First-principles data

Na-Ga co-doped wurtzite ZnO with 4.17% Na and 4.17% Ga on the cation sites (stress-free, one quasi-random Zn44Na2Ga2O48 cell) was studied in r2SCAN+rVV10 (remark: not checked against measurements), where its cell length a equals 3.236 Å and its c lattice parameter equals 5.205 Å.
Mg-Hf co-doped wurtzite AlN with 8.33% Mg and 8.33% Hf on the cation sites ((0001) film at -2% biaxial strain, one quasi-random Al40Mg4Hf4N48 cell) was studied in r2SCAN+rVV10 (remark: not checked against measurements), where its cell length a equals 3.108 Å and its c lattice parameter equals 5.071 Å.
Mg-doped wurtzite ZnO with Mg on 33.3% of cation sites ((0001) film at 0% biaxial strain, one quasi-random Zn32Mg16O48 cell) was studied in DFT (PBEsol) (remark: not checked against measurements), where its cell length a equals 3.245 Å and its c lattice parameter equals 5.179 Å.
Gd-doped wurtzite GaN with Gd on 33.3% of cation sites ((0001) film at -1% biaxial strain, one quasi-random Ga32Gd16N48 cell) was studied in DFT (PBEsol) (remark: not checked against measurements), where its cell length a equals 3.371 Å and its c lattice parameter equals 5.403 Å.
zinc blende GaN with Zn on 25% of the cation sites and Zr on 25% of the cation sites (stress-free, one quasi-random Ga24Zn12Zr12N48 cell) was studied in DFT (r2SCAN) (remark: not checked against measurements), where its cell length a equals 4.646 Å.
Within DFT-LDA, wurtzite GaN with Gd on 16.7% of the cation sites ((0001) film at 0% biaxial strain, one quasi-random Ga40Gd8N48 cell) (remark: not checked against measurements) is found to have a cell length a of 3.262 Å and a c lattice parameter of 5.222 Å.
perovskite BaTiO<sub>3</sub> with 1 Ti replaced by Ge in a supercell of 8 formula units (stress-free, space group R3m, pseudocubic axes a ≤ b ≤ c) was studied in DFT-LDA (remark: not checked against measurements), where its a-axis length equals 3.934 Å, its cell length b equals 3.934 Å, its unit cell parameter c equals 3.934 Å, its V per formula unit equals 60.89 Å^3 and its mean metal–anion–metal bridging angle between octahedra equals 176.1 °.
Within DFT (r2SCAN), layered hexagonal AlN doped with 16.7 cat% In, held flat (clamped to the wurtzite phase's (0001) plane at +2% biaxial strain, one quasi-random Al40In8N48 cell) (remark: not checked against measurements) is found to have a cell length a of 3.240 Å and a c lattice parameter of 4.538 Å.
damiaoite (PtIn<sub>2</sub>) was studied in DFT (r2SCAN), where its cell length a equals 6.405 Å. In experiments on it, a = 6.36 Å (CaF2 type).
Within DFT (PBEsol), Ca-Ta co-doped wurtzite GaN with 8.33% Ca and 4.17% Ta on the cation sites (stress-free, one quasi-random Ga42Ca4Ta2N48 cell) (remark: not checked against measurements) is found to have a cell length a of 3.244 Å and a c lattice parameter of 5.230 Å.
Within RPBE, LiPt [P-6m2] is found to have a cell length a of 2.780 Å and a unit-cell parameter c of 4.275 Å. As measured, it has a = 2.728, c = 4.226 Å (diffraction).
Y,Ta-codoped polar orthorhombic HfO<sub>2</sub> (Pca2₁) with 6.25% Y and 6.25% Ta on the cation sites ((001) film at -2% biaxial strain, one quasi-random Hf28Y2Ta2O64 cell) was studied in r2SCAN+rVV10 (remark: not checked against measurements), where its cell length a equals 5.134 Å, its b-axis length equals 4.929 Å and its c lattice parameter equals 5.125 Å.
Within DFT (PBEsol), ZrO<sub>2</sub>:La (Pca2₁, 6.25% cation-site substitution, 1.56% of O sites vacant for charge balance) ((111) film at -1% biaxial strain, one quasi-random Zr30La2O63 cell) (remark: not checked against measurements) is found to have a cell length a of 5.258 Å, a b-axis length of 5.060 Å and a c lattice parameter of 5.110 Å.
Within hybrid DFT (HSE06), wurtzite ZnO with S on 2.08% of the anion sites (stress-free, Zn48O47S cell) (remark: not checked against measurements) is found to have a cell length a of 3.260 Å and a c lattice parameter of 5.242 Å.
Sc,Nb-codoped polar orthorhombic ZrO<sub>2</sub> (Pca2₁) with 3.12% Sc and 3.12% Nb on the cation sites (stress-free, one quasi-random Zr30ScNbO64 cell) was studied in DFT (r2SCAN) (remark: not checked against measurements), where its cell length a equals 5.281 Å, its b-axis length equals 5.064 Å and its c lattice parameter equals 5.091 Å.
Within DFT (r2SCAN), Hf<sub>0.5</sub>Zr<sub>0.5</sub>O<sub>2</sub> (polar orthorhombic, Pca2_1) co-doped with La on 3.12% and Al on 3.12% of cation sites, with charge-compensating vacancies on 1.56% of the O sublattice (stress-free, one quasi-random Hf15Zr15LaAlO63 cell) (remark: not checked against measurements) is found to have a cell length a of 5.265 Å, a b-axis length of 5.041 Å and a c lattice parameter of 5.098 Å.
zinc blende GaN with Mg on 25% of the cation sites and Ti on 25% of the cation sites (stress-free, one quasi-random Ga24Mg12Ti12N48 cell) was studied in DFT (r2SCAN) (remark: not checked against measurements), where its cell length a equals 4.574 Å.
Within DFT (r2SCAN), HfO<sub>2</sub>:Ca (Pca2₁, 3.12% cation-site substitution, 1.56% of O sites vacant for charge balance) ((111) film at -2% biaxial strain, one quasi-random Hf31CaO63 cell) (remark: not checked against measurements) is found to have a cell length a of 5.204 Å, a b-axis length of 5.001 Å and a c lattice parameter of 5.048 Å.
Within DFT (r2SCAN), hexagonal Ni<sub>3</sub>Sn is found to have a cell length a of 5.2449 Å and a unit-cell parameter c of 4.2072 Å. In experiments on it, a = 5.296 Å (Mg3Cd type, LT, annealed at 700 °C, in Ni-P-Sn multiphase sample, XRD).
Within DFT (r2SCAN), tetragonal Lu<sub>2</sub>Pd<sub>2</sub>In [P4/mbm, no. 127] is found to have a cell length a of 7.635 Å and a unit-cell parameter c of 3.566 Å.
zincblende Al<sub>0.67</sub>Sc<sub>0.33</sub>N with 8.33% B cation substitution (stress-free, one quasi-random Al28Sc16B4N48 cell) was studied in DFT-LDA (remark: not checked against measurements), where its cell length a equals 4.454 Å.
Within DFT (PBEsol), zinc blende GaN with Er on 50% of the cation sites (stress-free, one quasi-random Ga24Er24N48 cell) (remark: not checked against measurements) is found to have a cell length a of 4.836 Å.
zincblende Al<sub>0.67</sub>Sc<sub>0.33</sub>N with 8.33% Lu cation substitution (stress-free, one quasi-random Al28Sc16Lu4N48 cell) was studied in DFT (r2SCAN) (remark: not checked against measurements), where its cell length a equals 4.597 Å.
Within DFT (r2SCAN), polar orthorhombic (Pca21) ZrO2 with Mg on 3.12% of the cation sites and compensating vacancies on 1.56% of the O sites ((001) film at +1% biaxial strain, one quasi-random Zr31MgO63 cell) (remark: not checked against measurements) is found to have a cell length a of 5.330 Å, a b-axis length of 5.121 Å and a c lattice parameter of 5.079 Å.
Within r2SCAN+rVV10, wurtzite BeO with Zn on 41.7% of the cation sites (stress-free, one quasi-random Be28Zn20O48 cell) (remark: not checked against measurements) is found to have a cell length a of 2.912 Å and a c lattice parameter of 4.719 Å.
Within DFT (PBEsol), ZrO<sub>2</sub>:Be (Pca2₁, 3.12% cation-site substitution, 1.56% of O sites vacant for charge balance) ((001) film at 0% biaxial strain, one quasi-random Zr31BeO63 cell) (remark: not checked against measurements) is found to have a cell length a of 5.253 Å, a b-axis length of 5.069 Å and a c lattice parameter of 5.066 Å.
a random zinc-blende CdTe0.833Se0.167 alloy was studied in DFT (r2SCAN), where its unit cell parameter a equals 6.485 Å, its ⟨d(Cd-Se)⟩ equals 2.687 Å and its ⟨d(Cd-Te)⟩ equals 2.834 Å.
wurtzite AlN with Ca on 33.3% of the cation sites and V on 16.7% of the cation sites (stress-free, one quasi-random Al24Ca16V8N48 cell) was studied in hybrid DFT (HSE06) (remark: not checked against measurements), where its cell length a equals 3.341 Å and its c lattice parameter equals 5.358 Å.
anatase TiO2 with 2 Al for Ti and 1 O vacancy in 8 formula units (lowest arrangement found, (001) film at -2% biaxial strain, space group P1, the ideal anatase cell's axes a ≤ b) was studied in r2SCAN+rVV10 (remark: not checked against measurements; the anatase cell is partly reconstructed; functionals give different forms of the anatase cell), where its a-axis length equals 3.336 Å, its cell length b equals 3.550 Å, its unit cell parameter c equals 10.421 Å, its V per formula unit equals 29.47 Å^3 and its largest absolute difference between a cell angle and 90° equals 16.1 °.
HfO<sub>2</sub>:Mg (Pca2₁, 3.12% cation-site substitution, 1.56% of O sites vacant for charge balance) ((001) film at -1% biaxial strain, one quasi-random Hf31MgO63 cell) was studied in DFT (PBEsol) (remark: not checked against measurements), where its cell length a equals 5.168 Å, its b-axis length equals 4.965 Å and its c lattice parameter equals 5.086 Å.
Within DFT (PBEsol), La,Ta-codoped polar orthorhombic Hf<sub>0.5</sub>Zr<sub>0.5</sub>O<sub>2</sub> (Pca2₁) with 6.25% La and 6.25% Ta on the cation sites (stress-free, one quasi-random Hf14Zr14La2Ta2O64 cell) (remark: not checked against measurements) is found to have a cell length a of 5.263 Å, a b-axis length of 5.072 Å and a c lattice parameter of 5.090 Å.
Within hybrid DFT (HSE06), Sc-doped wurtzite GaN with Sc on 8.33% of cation sites (stress-free, one quasi-random Ga44Sc4N48 cell) is found to have a cell length a of 3.213 Å and a c lattice parameter of 5.192 Å.